As measured, KCuO (I-4m2) has a volume of 19.82 Å³/atom (diffraction). KCuO (F-43m) was studied in PW91, where its atomic volume equals 16.9 Å³ per atom.

PbGe5C6 (P3m1) (constrained to the PbSi5C6 lattice) was studied in PBE0@PBE, where its computed smallest direct gap equals 3.118 eV.

In experiments on Al2O3 (C2/m), the volume is 9.37 Å³/atom (diffraction). Within r2SCAN, theta-Al2O3 is found to have an atomic volume of 9.4 Å³ per atom.

BiInGa2O6 (R3) was studied in PBEsol, where its me* equals 0.56 m_e.

Within PBE, CoNiCu (P3m1) is found to have a DOS within ~0.2 eV of EF of 1.121 states/eV per atom, a mean magnitude of the group velocity on the Fermi surface of 2.920 10⁵ m/s, a spin polarisation near the Fermi level of -69.06 % and a highest spin moment of any atom of 1.668 μB.

Ca2CuNi2O5 (Cmmm) was studied in PBE+U, where its E_f equals -1.85 eV atom⁻¹.

Experiment gives unstrained Si3N4 (Fd-3m) a band gap of 5.05 eV. β-Si3N4 (P63/m) (+1% biaxial strain in the (10-10) plane) was studied in HSE06@PBE, where its computed smallest direct gap equals 5.888 eV.

In2Ga3P5 (R3m) was studied in r2SCAN, where its E_f equals -0.42 eV atom⁻¹.

Within PBEsol, In3GaN4 (P-43m) is found to have a ρ of 6.772 g/cc, a ⟨dNN⟩ of 2.043 Å, a lattice parameter along the a axis of 4.867 Å and a mean N-site bond distance (CN = 4) of 2.110 Å.

Within PBEsol, Sn2ZrTiO6 (Pmm2) (+3% uniaxial strain parallel to [010]) (remark: doubtful) is found to have a me* of 0.32 m_e.

Within PBE, SrPbZrTiO6 (F-43m) (+1.2% biaxial strain in the (001) plane) is found to have a strain energy per atom of 3.743 meV/atom and an average in-plane stress (tensile positive) of 3.719 GPa.

Within AM05, NbP (P-6m2) is found to have an E_f of -1.10 eV atom⁻¹.

Within PBE, t-HfO2 ((001) biaxial strain, ε∥ = +1.5%, ε⊥ = 0) is found to have a strain energy per atom of 8.566 meV/atom and an average in-plane stress (tensile positive) of 8.343 GPa.

MgCd3S4 (R3m) was studied in PBEsol, where its atomic volume equals 24.2 Å³ per atom.

In experiments on PtS2 (P-3m1), the volume is 18.26 Å³/atom (diffraction). PtS2 (P-3m1) was studied in r²SCAN+rVV10 (remark: doubtful: it relaxed to a cell whose proportions differ from the given one's by over 8%), where its atomic volume equals 18.7 Å³ per atom.

HfZr2N3 (I4/mmm) was studied in SevenNet-0 (machine-learned potential), where its atomic volume equals 12.1 Å³ per atom.

Within SevenNet-l3i5 (machine-learned potential), CoSi (P63/mmc) is found to have an atomic volume of 12.6 Å³ per atom.

Within GW (G0W0 from PBE), MgZnSe2 (P3m1) is found to have a computed smallest direct gap of 2.862 eV.

Experimentally, AgAsSe2 (rocksalt (B1), Fm-3m) at ambient pressure has a band gap of 0.9 eV. AgAsSe2 (R-3m) (pressure: 1.5 GPa) was studied in r2SCAN (remark: doubtful: the gap is so narrow that the bands may be crossed or inverted), where its computed smallest direct gap equals 0.957 eV.

Experimentally, H2CdO2 (Cm) has a volume of 9.85 Å³/atom (diffraction). H2CdO2 (P-3m1) was studied in PBE+D3(BJ), where its atomic volume equals 10.0 Å³ per atom.

Within r2SCAN, C11b NbSi2 (I4/mmm) is found to have a DOS within ~0.2 eV of EF of 0.291 states/eV per atom and a mean magnitude of the group velocity on the Fermi surface of 7.176 10⁵ m/s.

Ag2CuSn (P21/m) ((001) in-plane biaxial strain of +2%) was studied in PBEsol, where its DOS within ~0.2 eV of EF equals 0.255 states/eV per atom and its average in-plane stress (tensile positive) equals 1.504 GPa.

As measured, unstrained CuInO2 (3-layer polytype, R-3m) has a highest zone-centre phonon of 678 cm⁻¹ (powder, Raman). Within PBE+D3(BJ), 2H-CuInO2 (P63/mmc) (+3.6% biaxial strain in the (0001) plane) (remark: without LO-TO splitting) is found to have a top zone-centre optical mode of 688 cm-1.

Ir2NiSi6 (I4/mmm) was studied in PET-OMat-S (machine-learned potential), where its Hill shear modulus equals 36.41 GPa, its polycrystalline Young's modulus (Hill) equals 101.8 GPa, its C11 equals 216.2 GPa, its C12 equals 117.8 GPa, its C13 equals 158.1 GPa and its C33 equals 215.1 GPa.